niobium selenide (NbSe2) (space group P63/mmc); HSE06+D3(BJ) (remark: doubtful: the cell's symmetry or starting geometry may have kept it from a lower structure); electronic DOS in a window of about ±0.4 eV centered on the Fermi energy: 0.491 states/eV per atom
TiNbW4N6 (space group Pmm2); r2SCAN+SOC; electronic DOS in a window of about ±0.4 eV centered on the Fermi energy: 0.403 states/eV per atom
intermetallic Ag9Zn2Al (space group P4/mmm), v_Ag⁰ (site 3 of 4), 24-atom simulation cell; r2SCAN+D3(BJ)-ATM+SOC; electronic DOS in a window of about ±0.4 eV centered on the Fermi energy: 0.279 states/eV per atom
Ti2IrCo2PtAl2 (space group P-4m2), neutral Ir vacancy, 32-atom cell; DFT (r2SCAN); electronic DOS in a window of about ±0.4 eV centered on the Fermi energy: 0.318 states/eV per atom; degree of spin polarisation around E_F: 81.93 %; net spin magnetic moment per cell: 9 μB; maximum spin magnetic moment on a single atom: 1.530 μB
intermetallic Mg5Rh6Bi (space group C2/m); OFR2; electronic DOS in a window of about ±0.4 eV centered on the Fermi energy: 0.381 states/eV per atom
ScPdGa4 (space group P21/m), Pb substituting for Ga (10-fold site), 1 in 16; DFT (r2SCAN); electronic DOS in a window of about ±0.4 eV centered on the Fermi energy: 0.301 states/eV per atom
platinum gallium silicide (PtGaSi) (space group F-43m), Cu_Si, substitution level 1/8; DFT (PBEsol); electronic DOS in a window of about ±0.4 eV centered on the Fermi energy: 0.391 states/eV per atom
intermetallic YNiAu (space group P21/c), Ag_Au, substitution level 1/8; hybrid DFT (HSE06); electronic DOS in a window of about ±0.4 eV centered on the Fermi energy: 0.478 states/eV per atom
intermetallic Rh3AuZn4 (space group Pmmm); HISS; electronic DOS in a window of about ±0.4 eV centered on the Fermi energy: 0.220 states/eV per atom
intermetallic Y2AgGa9 (space group P4/mmm), v_Y⁰, 24-atom simulation cell; r2SCAN+rVV10+SOC; electronic DOS in a window of about ±0.4 eV centered on the Fermi energy: 0.345 states/eV per atom
CaScZn4 (space group F-43m), Ag substituting for Zn, 1 in 16; DFT-LDA; electronic DOS in a window of about ±0.4 eV centered on the Fermi energy: 0.605 states/eV per atom
Al2Ga6N7P (space group P3m1); r2SCAN+SOC; electronic DOS in a window of about ±0.4 eV centered on the Fermi energy: 0.047 states/eV per atom
intermetallic La5Ru2Zn (space group Fmmm); HISS; electronic DOS in a window of about ±0.4 eV centered on the Fermi energy: 0.741 states/eV per atom
Co (space group Fm-3m); r2SCAN+rVV10; electronic DOS in a window of about ±0.4 eV centered on the Fermi energy: 0.729 states/eV per atom; degree of spin polarisation around E_F: -65.48 %; maximum spin magnetic moment on a single atom: 1.922 μB; vs measured: Co (cubic close-packed (fcc), nanocrystalline, Fm-3m): ordered moment 1.8 μB (film, 21.6 nm, for Co, 300 K, SQUID magnetometry)
Al5InP4Sb2 (space group P3m1), Ge_Sb (next to 1 Al and 3 In), substitution level 1/6; MS-B86bl; electronic DOS in a window of about ±0.4 eV centered on the Fermi energy: 0.059 states/eV per atom
Cu4Al (space group P213); r2SCAN+SOC; electronic DOS in a window of about ±0.4 eV centered on the Fermi energy: 0.266 states/eV per atom
intermetallic Co2AuCu3Sn6 (space group P312); hybrid DFT (HSE06); electronic DOS in a window of about ±0.4 eV centered on the Fermi energy: 0.311 states/eV per atom
intermetallic Pt9CuIn2 (space group P4/mmm); DFT (PBEsol); electronic DOS in a window of about ±0.4 eV centered on the Fermi energy: 0.818 states/eV per atom
intermetallic Zr2AgIn (space group I4/mmm), v_In⁰, 32-atom simulation cell; r2SCAN+SOC; electronic DOS in a window of about ±0.4 eV centered on the Fermi energy: 0.952 states/eV per atom
tin germanide (Sn2Ge3) (space group C2/m), v_Ge⁰ (site 1 of 3), 30-atom simulation cell; DFT (r2SCAN); electronic DOS in a window of about ±0.4 eV centered on the Fermi energy: 0.205 states/eV per atom
intermetallic Y2Pd5Ag (space group I4/mmm), Y_Ag⁰, 32-atom simulation cell; DFT (r2SCAN); electronic DOS in a window of about ±0.4 eV centered on the Fermi energy: 0.277 states/eV per atom
Mg4AuCu (space group I422); hybrid DFT (HSE06); electronic DOS in a window of about ±0.4 eV centered on the Fermi energy: 0.309 states/eV per atom
Ru2BaBP (space group I4mm), v_B⁰, 25-atom simulation cell; DFT (PBEsol); electronic DOS in a window of about ±0.4 eV centered on the Fermi energy: 0.563 states/eV per atom
Ge10SiC (space group Cm), Si_i⁰, 36-atom simulation cell; DFT (r2SCAN); electronic DOS in a window of about ±0.4 eV centered on the Fermi energy: 0.055 states/eV per atom